At the AM05 level, Pt4NiPdSi3 (Pm) shows an E$_{f}$ of -0.72 eV/atom. According to DFT (PBE), the (010) surface plane of N$_{2}$SiSr (P2$_{1}$/c, #14) (slab thickness = 7.3 Å) has an electron affinity of 1.67 eV. At the r2SCAN meta-GGA level, substitutional Sn on the Bi site in BiO$_{3}$Ru (R3c, #161) (1 in every 6 substituted) shows an a of 5.739 Å, a cell length c of 12.51 Å, an average bond length at the dopant site (6 nearest neighbors) of 2.247 Å and an atomic volume change ΔΩ/Ω$_{0}$ of -1.912 %. According to DFT-LDA, a nanosheet of MgO$_{3}$Sn$_{2}$ (Cmme, #67) (2-layer) has an electron affinity of 3.74 eV. At the r²SCAN+rVV10 level, Cu3TaSeS3 (R3m) shows a hole conductivity effective mass (directional harmonic mean) of 0.744 mₑ. At the DFT (PBEsol) level, a neutral Mo vacancy (3-fold site) in CHfMoN (P3, #143) (36-atom supercell) shows a DOS near E$_{F}$ (about ±0.4 eV) of 0.320 states/eV per atom. At the GFN1-xTB (tight binding) level, C$_{3}$Ge$_{2}$Si$_{4}$Sn (Cm, #8) shows a DOS near E$_{F}$ (about ±0.4 eV) of 0.206 states/eV per atom. At the PBE+D3(BJ) level, a nanosheet of NiTe (R-3m, #166) (3-layer) shows a mean nearest-neighbour distance of 2.480 Å, a thickness between the outermost atoms of 16.70 Å and a mean interlayer distance of 6.493 Å. At the SCAN level, a nanosheet of GaInS$_{2}$ shows a calculated largest spacing between adjacent energy levels near the Fermi level of 2.231 eV and a calculated energy gap between occupied and unoccupied states of 2.231 eV. At the GFN1-xTB (tight binding) level, AlGa$_{2}$In$_{3}$N$_{6}$ (Cm, #8) shows a transverse sound velocity v$_{t}$ of the polycrystalline aggregate of 2.582 km s⁻¹ and a Debye temperature Θ$_{D}$ from the average sound velocity of 350.2 K. According to PET-OMat-S (machine-learned potential), a neutral Mn vacancy in MnZn$_{3}$ (P4/mmm, #123) (supercell size: 32 atoms, chemical potential limit: Zn-rich) (remark: doubtful) has an energy of formation of 0.49 eV. According to DFT-LDA, the (0001) surface plane of Ga$_{2}$Li$_{3}$ (R-3m, #166) (slab thickness = 18.4 Å) has a DOS near E$_{F}$ (about ±0.2 eV) of 0.362 states/eV per atom. According to r²SCAN+D3(BJ), Hf$_{3}$S$_{2}$Se$_{2}$Te$_{2}$ (C2/m, #12) has a volume of 26.4 Å³ per atom. According to r²SCAN+rVV10, a neutral S vacancy (next to 3 Mo) in MoS$_{4}$Ti (P-6m2, #187) (24-atom supercell, referenced to the pure elements) (remark: doubtful: it includes the strain energy of another functional's geometry) has an energy of formation of 3.53 eV. At the DFT (PBEsol) level, the (100) surface of VTiGe2 (Immm) (7.1 Å film) (remark: doubtful: it includes the strain energy of another functional's geometry) shows a surface formation energy of 2.01 J m-2. According to HSE06 hybrid DFT, the (001) surface plane of O$_{4}$TiZr (P2/c, #13) (slab thickness = 7.6 Å) has a calculated band gap E$_{g}$ of 3.97 eV. In the lab, bulk O4TiZr (alloy, Pbcn) shows a band gap of 3.65 eV (diffuse reflectance at room temperature). According to DFT (PBEsol), the (010) surface plane of Ag$_{2}$InSn (P2$_{1}$/m, #11) (slab thickness = 9.8 Å) has a DOS near E$_{F}$ (about ±0.2 eV) of 0.388 states/eV per atom. According to DFT-LDA, Ti2CSi (Pmm2) (under +0.8% of biaxial strain in the (001) plane (on the ordered crystal's own axes)) has a DOS near E$_{F}$ (about ±0.4 eV) of 0.648 states/eV per atom. According to r²SCAN+rVV10, the (110) surface plane of NV (F-43m, #216) (slab thickness = 10.8 Å) has a workfunction of 4.51 eV. Experiment gives NV (Fm-3m) a work function of 2.75 eV (thermionic emission). At the rigid-ion Morse (force field) level, the (0001) surface plane of alpha-quartz GeO$_{2}$ (P3$_{1}$21, #152) (slab thickness = 9.6 Å) shows a surface formation energy of 1.22 J m-2. At the r2SCAN meta-GGA level, a (001) surface slab of FK (approximately 14 Å thick) shows an electron affinity of 0.33 eV. According to DFT (PBE), a neutral Bi vacancy (next to 3 Ga and 1 In) in Bi$_{3}$Ga$_{2}$In (P3m1, #156) (24-atom supercell, referenced to the pure elements) has an energy of formation of 1.24 eV. At the DFT (PBE) level, a neutral Sn interstitial in C$_{3}$GeSi$_{3}$Sn (P3m1, #156) (32-atom supercell) shows a max. displacement of host atoms of 3.445 Å. According to DFT-LDA, GeSe$_{2}$Sn (P2$_{1}$/m, #11) has an electron effective mass m* of 0.20 mₑ.